Q: What does PBE give for AlCrF6 (Fm-3m)?
A: The volume is 13.1 Å³ per atom.

Q: What does r²SCAN give for CaPd2Ge2 (I4/mmm, #139)?
A: The volume is 18.8 Å³ per atom.

Task: estimate the r²SCAN+rVV10 result for InSCl (R3m).
Answer: volume 24.6 Å³ per atom

Q: What does r²SCAN+U give for NaLi2FeF6 (P-31c, #163)?
A: The volume is 11.4 Å³ per atom.

Q: What does r²SCAN give for La5Ni24Rh2Ir6 (P6/mmm, #191)?
A: The volume is 14.2 Å³ per atom.

Task: estimate the r²SCAN result for AlBN2 (Pna2_1, #33).
Answer: volume 8.0 Å³ per atom

Task: estimate the r²SCAN result for wurtzite GaAs.
Answer: volume 22.7 Å³ per atom
As measured, GaAs (F-43m) has a volume of 22.59 Å³/atom (diffraction).

Task: estimate the r²SCAN result for anti-CdI2-type Ti2O (P-3m1).
Answer: volume 12.1 Å³ per atom

Task: estimate the PBE result for Co2VAl (Fm-3m).
Answer: volume 11.9 Å³ per atom

Task: estimate the r²SCAN result for LaOsPtP2 (P4/nmm, #129).
Answer: volume 17.4 Å³ per atom

Q: What does r²SCAN give for TlGaO2 (Cmce, #64)?
A: The volume is 17.8 Å³ per atom.

Task: estimate the r²SCAN result for Na2CuFe3O8 (C2/m, #12).
Answer: volume 11.4 Å³ per atom

Q: What does r²SCAN give for Ca3Au2In (Cmmm)?
A: The volume is 25.0 Å³ per atom.

Q: What does r²SCAN give for Li3MgOsO5 (C2/c, #15)?
A: The volume is 9.0 Å³ per atom.

Task: estimate the r²SCAN result for Ga(IO3)3 (P63).
Answer: volume 14.7 Å³ per atom
In the lab, it shows a volume of 14.56 Å³/atom (290 K, diffraction).

Q: What does PBE give for Ta4B2O13 (P-1)?
A: The volume is 14.7 Å³ per atom.